Computed values

At the EAM (force field) level, cubic Co1 Ta1 W2 in F-43m, No. 216 ((001) in-plane biaxial strain of +2%) (remark: not the ground state) shows a mean atomic volume of 15.8 A^3/atom.
At the GGA-PBE level, rhombohedral C1 Hf1 N1 Ti1 in R3m, No. 160 (uniaxial [0001] strain of +3.6%) shows a mean atomic volume of 11.3 A^3/atom.
According to PET-OMAD-S (machine-learned potential), hexagonal N1 Zr1 in P63/mmc, No. 194 ((0001) in-plane biaxial strain of +0.8%) has a mean atomic volume of 11.9 A^3/atom. Experiment gives unstrained N1 Zr1 (Fm-3m) a volume of 11.99 Å³/atom (diffraction).
According to LDA, In2GaP3 in Imm2 has a mean atomic volume of 23.1 A^3/atom.
At the GGA-PBE level, cubic Ag1 F6 Na2 Sc1 in Fm-3m, No. 225 shows a mean atomic volume of 16.9 A^3/atom.
According to PET-OMAD-S (machine-learned potential), rhombohedral As2 Ga5 P1 Sb2 in R3m, No. 160 has a mean atomic volume of 24.4 A^3/atom.
According to SevenNet-0 (machine-learned potential), triclinic Bi1 Li1 O12 V4 in P-1, No. 2 (under 5 GPa) has a mean atomic volume of 11.6 A^3/atom.
According to GGA-PBE, monoclinic Cr1 Mo2 Sc1 in P2/m, No. 10 ((100) in-plane biaxial strain of +1%) has a mean atomic volume of 15.9 A^3/atom.